Within PBE0@PBE, LiAgCl2 (C2/m) is found to have a calculated largest energy gap near the Fermi level of 4.262 eV and a calculated electronic gap between occupied and empty levels of 4.262 eV.
GaAl2N3 (Cm, #8) was studied in HSEsol, where its calculated largest energy gap near the Fermi level equals 4.406 eV and its calculated electronic gap between occupied and empty levels equals 4.406 eV. As measured, GaAl2N3 (alloy, P63mc) has a band gap of 4.87 eV (film, optical transmittance and reflectance).
Within HSE06@PBE, GeSi5 (Cm) is found to have a calculated largest energy gap near the Fermi level of 0.909 eV and a calculated electronic gap between occupied and empty levels of 0.909 eV.
The neutral K vacancy (V_K) in K2PtCl4 (P4/mmm, #123) (28-atom host supercell) was studied in DFT-PBEsol, where its calculated largest energy gap near the Fermi level equals 1.904 eV and its calculated electronic gap between occupied and empty levels equals 0.000 eV.
A Te substitutional on S (Te_S) in CdZnSSe (P3m1, #156) (1/9 substitution) was studied in HSE06@PBE, where its calculated largest energy gap near the Fermi level equals 1.554 eV and its calculated electronic gap between occupied and empty levels equals 1.554 eV. Experimentally, Cd0.5Zn0.5S0.5Se0.5 (wurtzite, P63mc) has a band gap of 2.43 eV (film, 300 K, optical transmission).
MgHgZnTe3 (P3m1, #156) was studied in HSE06@PBE, where its calculated largest energy gap near the Fermi level equals 1.249 eV and its calculated electronic gap between occupied and empty levels equals 1.249 eV.
Zn2SeS (P3m1, #156) was studied in DFT (LDA), where its calculated largest energy gap near the Fermi level equals 1.235 eV and its calculated electronic gap between occupied and empty levels equals 1.235 eV.
Within HSE06@PBE, orthorhombic SiSe2 (Ibam, #72) is found to have a calculated largest energy gap near the Fermi level of 2.370 eV and a calculated electronic gap between occupied and empty levels of 2.370 eV. In the lab, SiSe2 (phase not stated) shows a band gap of 2.4 eV.
The neutral K vacancy (V_K) in K2TaNbO6 (Pm, #6) (30-atom host supercell) was studied in DFT (r2SCAN) (remark: doubtful: the cells may differ in a second way, such as a distortion that only some of them made, so their differences needn't come from the stated change), where its calculated largest energy gap near the Fermi level equals 2.499 eV and its calculated electronic gap between occupied and empty levels equals 0.000 eV. Measurements on undoped KTa0.5Nb0.5O3 (alloy) find a band gap of 3.6 eV.
An In substitutional on Cd (In_Cd) in CdGa2GeN4 (I-4, #82) (+1.5% (001) epitaxial strain, dopant fraction 1/4) was studied in DFT (LDA), where its calculated largest energy gap near the Fermi level equals 0.808 eV and its calculated electronic gap between occupied and empty levels equals 0.000 eV.
Within RPBE, the neutral Sn vacancy (V_Sn) in ZnSnN2 (R3m, #160) (28-atom host supercell) (remark: doubtful: the moment doesn't fit the electron count, so bands are partly filled on this k-mesh) is found to have a calculated largest energy gap near the Fermi level of 0.215 eV and a calculated electronic gap between occupied and empty levels of 0.000 eV.
A neutral Al-on-Ga antisite (Al_Ga) (site 3 of 3) in Ga3Al2Sb5 (Cm, #8) (30-atom host supercell) was studied in PBE0@PBE, where its calculated largest energy gap near the Fermi level equals 1.816 eV and its calculated electronic gap between occupied and empty levels equals 1.816 eV. As measured, Al0.4Ga0.6Sb (alloy, F-43m) has a band gap of 1.16 eV (300 K, cast ingot, p-type 8.6e17 to 2.8e18 cm-3, optical).
Within GFN1-xTB (tight binding), a P substitutional on S (P_S) (site 1 of 4) in W3MoS8 (Pmm2, #25) (1/16 substitution) is found to have a calculated largest energy gap near the Fermi level of 1.093 eV and a calculated electronic gap between occupied and empty levels of 0.000 eV. As measured, Mo0.25W0.75S2 (alloy, P63/mmc) has a band gap of 2.27 eV (1 layer, 300 K, scanning tunnelling spectroscopy).
Within PBEsol0, MgZn3O4 (P3m1, #156) is found to have a calculated largest energy gap near the Fermi level of 3.477 eV and a calculated electronic gap between occupied and empty levels of 3.477 eV. Measurements on Mg0.25Zn0.75O (alloy, wurtzite, P63mc) find a band gap of 3.8 eV (film, 300 K, optical absorption).
Within PBEsol+D3(BJ), the neutral Se vacancy (V_Se) in B3 BeSe (54-atom host supercell) is found to have a calculated largest energy gap near the Fermi level of 2.299 eV and a calculated electronic gap between occupied and empty levels of 2.299 eV. As measured, undoped BeSe (F-43m) has a band gap of 4.2 eV.
A neutral O vacancy (site 1 of 4) in TaVO5 (Pnma) (28-atom cell) was studied in DFT-PBEsol (remark: doubtful: the moment doesn't fit the electron count, so bands are partly filled on this k-mesh), where its calculated largest energy gap near the Fermi level equals 1.407 eV and its calculated electronic gap between occupied and empty levels equals 0.000 eV.
tetragonal perovskite PbTiO3 (with +0.5% equibiaxial strain applied parallel to (001)) was studied in hybrid DFT (HSE06), where its calculated largest energy gap near the Fermi level equals 3.222 eV and its calculated electronic gap between occupied and empty levels equals 3.222 eV.
Within mBJ, AlN is found to have a calculated largest energy gap near the Fermi level of 5.344 eV and a calculated electronic gap between occupied and empty levels of 5.344 eV. In experiments on AlN (P63mc), the band gap is 6.2 eV (wurtzite, 300 K, direct).
Within AM05, the neutral Br vacancy (V_Br) in CsLuAsBr (P-6m2, #187) (32-atom host supercell) (remark: doubtful) is found to have a calculated largest energy gap near the Fermi level of 0.284 eV.
Within revPBE, the neutral N vacancy (V_N) (next to 1 Al) in YGaAl2N4 (P3m1, #156) (32-atom host supercell) is found to have a calculated largest energy gap near the Fermi level of 0.899 eV and a calculated electronic gap between occupied and empty levels of 0.124 eV.
The neutral Se vacancy (V_Se) (site 3 of 6) in MgCd5Se6 (P3m1, #156) (48-atom host supercell) was studied in DFT-PBEsol, where its calculated largest energy gap near the Fermi level equals 1.046 eV and its calculated electronic gap between occupied and empty levels equals 1.046 eV.
Within PBE+D3(BJ), InAl3O6 (R3, #146) is found to have a calculated largest energy gap near the Fermi level of 3.783 eV and a calculated electronic gap between occupied and empty levels of 3.783 eV.
A neutral Ag-on-S antisite (site 2 of 3) in La3AgGeS7 (P63) (24-atom cell) was studied in rSCAN, where its calculated largest energy gap near the Fermi level equals 1.564 eV and its calculated electronic gap between occupied and empty levels equals 0.000 eV. When undoped La3AgGeS7 (hexagonal, P63) is measured, the band gap is 2.5 eV.
The neutral Ag vacancy (V_Ag) in cuprite-type Ag2O (48-atom host supercell) was studied in optB88-vdW, where its calculated largest energy gap near the Fermi level equals 0.283 eV and its calculated electronic gap between occupied and empty levels equals 0.000 eV. Experimentally, undoped Ag2O (Pn-3m) has a band gap of 1.2 eV (300 K).